* Tl₃NiF₆ [Fm-3m]: r2SCAN meta-GGA largest atomic spin magnetic moment 1.610 μB
* BaLaFe4O7 [P63mc]: PBE+U largest atomic spin magnetic moment 4.150 μB
* KCrVO4 [Pmmn]: PBE+U largest atomic spin magnetic moment 2.940 μB
* Cr₂I₂ClBr₃, free-standing 2D crystal: HSE06 hybrid DFT largest atomic spin magnetic moment 3.100 μB
* manganese dioxide (MnO₂) [P4₂nm], uniaxial [110] strain of +1%: PBE0 largest atomic spin magnetic moment 2.539 μB; vs experiment: unstrained MnO2 (rutile, P42/mnm): ordered moment 2.34 μB (for Mn, neutron scattering)
* K4CrPtF12 [R-3m]: DFT (PBEsol) largest atomic spin magnetic moment 2.047 μB
* K₂BaCo₂F₈ [R-3m]: PBE+U largest atomic spin magnetic moment 2.740 μB
* Y₄Co₇Ge₆ [Im-3m]: DFT (PBE) largest atomic spin magnetic moment 0.000 μB
* EuNi2PbSn3 [Pnma]: PBE+U largest atomic spin magnetic moment 6.730 μB
* CdMnTe2 [I-42d]: DFT (PBEsol) (remark: not the ground state) largest atomic spin magnetic moment 4.226 μB
* Li2CoCl4 [Cmmm]: PBE0 largest atomic spin magnetic moment 2.658 μB; vs experiment: ordered moment 2.19 μB (low temperature orthorhombic, for Co, 3.5 K, neutron powder diffraction)
* La₂CoAlO₆ [P4/mmm]: r2SCAN meta-GGA largest atomic spin magnetic moment 1.841 μB